Computed values

PbHgSnS3 (space group P3m1) / MACE-MPA-0 (machine-learned potential) / volume 24.4 Å³ per atom
orthorhombic PtGe, (001) in-plane biaxial strain of -1.5% / HSE12s / volume 15.9 Å³ per atom; vs measured: unstrained PtGe (Pnma): volume = 16.14 Å³/atom (diffraction)
Cd4Zn3S5Te2 (space group R3m, #160), (0001) in-plane biaxial strain of +0.5% / Stillinger-Weber (force field) / volume 24.9 Å³ per atom
In2Se (space group R-3m) / PET-MAD-S 1.6 (machine-learned potential) / volume 27.9 Å³ per atom
TeAsI (space group P21/m, #11) / r²SCAN+D3(BJ) / volume 33.0 Å³ per atom
Al2Y (space group I4/mmm) / LDA / volume 20.0 Å³ per atom
Pt3TeSe5 (space group P3m1) / BEEF-vdW / volume 23.6 Å³ per atom
LiSi2P3 (space group Imm2, #44) / r²SCAN+SOC / volume 19.0 Å³ per atom
MgAl3 (space group Fmmm, #69) / PBEsol / volume 17.5 Å³ per atom
InZnAsO (space group R-3m, #166) / PBEsol / volume 16.5 Å³ per atom
CaZnSn (space group C2/m, #12) / r²SCAN+SOC / volume 23.9 Å³ per atom; vs measured: CaZnSn (P63mc): volume = 23.86 Å³/atom (diffraction)
CsGaNH (space group P3m1, #156) / PBEsol / volume 16.1 Å³ per atom
Al3P2As (space group I-4m2, #119) / GFN1-xTB (tight binding) / volume 21.5 Å³ per atom
HfZr2TiN2 (space group Amm2, #38) / SevenNet-0 (machine-learned potential) / volume 15.2 Å³ per atom
GeN (space group Pnnm, #58) / PBEsol / volume 14.7 Å³ per atom
K2SnSeTe (space group P21/m) / r2SCAN / volume 39.4 Å³ per atom
CuCrO2 (space group Cmcm, #63), +1.5% uniaxial strain parallel to [100] / PET-OMat-S (machine-learned potential) / volume 11.6 Å³ per atom; vs measured: unstrained CuCrO2 (R-3m): volume = 10.91 Å³/atom (diffraction)
Cu2ZrP2 (space group P-3m1, #164) / LAK / volume 16.0 Å³ per atom
TaVNi6 (space group Cmmm, #65), +1% uniaxial strain parallel to [100] / PBEsol / volume 11.4 Å³ per atom
In3AlP2 (space group Ibam) / r2SCAN / volume 23.8 Å³ per atom
Sr2PtH4 (space group I4/mmm), -1% biaxial strain in the (001) plane / HSE06 / volume 14.6 Å³ per atom
La2PtAgZn4 (space group Amm2) / r²SCAN+SOC / volume 20.1 Å³ per atom
Sr2MnHgO2Se2 (space group Cm, #8) / HSE06 / volume 22.6 Å³ per atom
B2PAs (space group P-4m2), -3.6% uniaxial strain along [100] / PBEsol / volume 12.2 Å³ per atom